In the lab, Sn3(PO4)2 (P21/c) shows a volume of 16.85 Å³/atom (diffraction). Sn3(PO4)2 in P2_1/c, No. 14 was studied in DFT (r2SCAN), where its atomic volume equals 17.3 Å³/atom. Within DFT (r2SCAN), CrSnS2 in C2/m, No. 12 is found to have an atomic volume of 20.9 Å³/atom. Ra(HF2)2 in Fddd, No. 70 was studied in DFT (r2SCAN), where its atomic volume equals 16.0 Å³/atom. Y4CuIn in C2/c was studied in DFT (r2SCAN), where its atomic volume equals 27.9 Å³/atom. Within DFT (r2SCAN), Cs2PbCuF6 in Fm-3m is found to have an atomic volume of 18.1 Å³/atom. BiP in C2/m was studied in r2SCAN+rVV10, where its atomic volume equals 28.9 Å³/atom. LiCoUS3 in P2_1/m, No. 11 was studied in DFT (r2SCAN), where its atomic volume equals 18.9 Å³/atom. NiSi64 in P-43m was studied in DFT (r2SCAN), where its atomic volume equals 19.9 Å³/atom. Within DFT (r2SCAN), Ca2MgZnN in P4/mmm, No. 123 is found to have an atomic volume of 20.4 Å³/atom. Within DFT (r2SCAN), BaPtZn3 in Pm-3m, No. 221 is found to have an atomic volume of 23.4 Å³/atom. Hf2AsP in P6_3/mmc, No. 194 was studied in DFT (r2SCAN), where its atomic volume equals 18.7 Å³/atom. Within DFT (r2SCAN), Ta3V2W3 in Immm is found to have an atomic volume of 16.1 Å³/atom. C14H18Cu2N2O14 in P-1, No. 2 was studied in r2SCAN+rVV10, where its atomic volume equals 9.1 Å³/atom. Within DFT (r2SCAN), NbSi in P2_13, No. 198 is found to have an atomic volume of 16.0 Å³/atom. BaPd5Bi2 in Immm, No. 71 was studied in DFT (r2SCAN), where its atomic volume equals 22.0 Å³/atom. LiRaSb in P6_3/mmc, No. 194 was studied in r2SCAN+rVV10, where its atomic volume equals 33.9 Å³/atom. Cu10GaAl6 in P-31m was studied in DFT (r2SCAN), where its atomic volume equals 13.0 Å³/atom. Within DFT (r2SCAN), Hf2S3 in R-3, No. 148 is found to have an atomic volume of 20.3 Å³/atom. TiGeSe6 in C2/m, No. 12 was studied in r2SCAN+rVV10, where its atomic volume equals 23.5 Å³/atom. Na3Li2IO6 in C2/m was studied in DFT (r2SCAN), where its atomic volume equals 11.6 Å³/atom. Within r2SCAN+rVV10, K2BaNpS4 in P2/m is found to have an atomic volume of 29.1 Å³/atom. Within r2SCAN+rVV10, SrOsCl6 in R-3m, No. 166 is found to have an atomic volume of 24.5 Å³/atom. Within DFT (r2SCAN), BaAu3In4 in P4/mmm, No. 123 is found to have an atomic volume of 25.2 Å³/atom. CeIn3Cl6 in P2_1/c, No. 14 was studied in r2SCAN+U, where its atomic volume equals 32.7 Å³/atom.